DFT results

compound & space group & functional & calculated band gap [eV] & measured \\
\hline
LiSnSe2 & R-3m & r2SCAN+rVV10 & 0.00 & - \\
Sc4Sn3S12 & P2/m & r2SCAN meta-GGA & 1.22 & - \\
antiperovskite Sr3SbN & Pm-3m & HSE06 hybrid DFT & 0.97 & band gap = 1.15 eV (powder, diffuse reflectance) \\
Be2PdS3 & P42/mmc & r2SCAN meta-GGA & 1.38 & - \\